DFT results

At the r2SCAN level, tetragonal ZnCu2Au (No. 123) (remark: doubtful: two programs disagree under PBEsol) shows a unit-cell parameter c of 3.717 Å. According to r2SCAN, W5Au (Cmmm) has a theoretical density of 19.21 g/cc, a mean nearest-neighbour (NN) spacing of 2.731 Å, a length of lattice vector a of 4.429 Å, a lattice parameter b of 13.28 Å, a unit-cell parameter c of 3.281 Å and a mean first-shell distance ⟨R⟩ for the W site of 2.913 Å. According to LDA, tetragonal Pd2V3 (No. 139) has a formation enthalpy of -0.23 eV atom⁻¹. In experiments on CaS (Fm-3m), the band gap is 4.5 eV. According to HSE06, CaS (R3m) has a calculated bandgap energy of 3.56 eV. At the PBEsol level, BeSnPAs (I212121) shows an incompressibility of 72 GPa. At the rMGGAC level, KSr2O6I (R-3) shows a calculated direct band gap of 4.305 eV. According to PBEsol, rhombohedral GaYH6 (No. 166) (-1% isotropic strain within the (0001) plane) has a lowest zone-center optical phonon frequency (negative if imaginary) of 135.4 cm^-1. At the PBEsol+D3(BJ) level, orthorhombic Tl3H2Cl (No. 71) (at p = 1.5 GPa) shows a calculated bandgap energy of 0.00 eV. At the r2SCAN level, Ba2Zn4Al2SiGe (Amm2) shows a cell volume per atom of 21.7 Å³/atom. According to r2SCAN, gamma''-NbNi3 (I4/mmm) (+2% uniaxial strain along [001]) (remark: without LO-TO splitting) has a highest optical phonon frequency at Γ of 245 cm^-1. According to rev-vdW-DF2, trigonal Ti2YN3 (No. 164) (with the lattice vectors of YZr2N3) has a density of electronic states g(E) within roughly 0.2 eV on either side of the Fermi level of 0.421 states/eV per atom. At the HSE06 level, Ti2Ta4N3 (Cm) shows a density of electronic states g(E) within roughly 0.2 eV on either side of the Fermi level of 0.241 states/eV per atom. At the TM level, cubic ZrMgF6 shows a formation enthalpy of -3.73 eV atom⁻¹. According to HSE06, orthorhombic Al4N3As (No. 25) (remark: doubtful: it includes the strain energy of another functional's geometry) has a formation enthalpy of -1.00 eV atom⁻¹. According to HSE06, NiAs-type IrSb has a density of electronic states g(E) within roughly 0.2 eV on either side of the Fermi level of 0.349 states/eV per atom and an average band velocity magnitude at EF of 9.885 10⁵ m/s. At the r2SCAN level, tetragonal Zn4CoMn (No. 123) (remark: doubtful; without LO-TO splitting) shows a highest optical phonon frequency at Γ of 229 cm^-1. According to r2SCAN, RuGe2 (Pnnm) has a formation enthalpy of -0.04 eV atom⁻¹. According to PBEsol, monoclinic NbBiSr2O6 (No. 12) has an incompressibility of 134 GPa. At the vdW-DF-cx level, Pb4SnS4Se (R-3m) (-1% biaxial strain in the (0001) plane) shows a cell volume per atom of 25.7 Å³/atom. According to PBEsol, monoclinic InAlRbCsO4 (No. 10) has an incompressibility of 106 GPa. According to evGW0@PBEsol, orthorhombic BiLi2Rb4Sb (No. 38) (uniaxial ε_[001] = +3%, ε⊥ = 0) has a calculated direct band gap of 1.315 eV. According to r2SCAN+rVV10+SOC, trigonal Sn3S2Se2Te2 (No. 156) has a density of electronic states g(E) within roughly 0.2 eV on either side of the Fermi level of 0.202 states/eV per atom. According to r2SCAN, MgLa2ZrO6 (R3) (remark: doubtful) has a cell volume per atom of 13.2 Å³/atom. According to r2SCAN, monoclinic MoAs2 (No. 12) has an incompressibility of 150 GPa.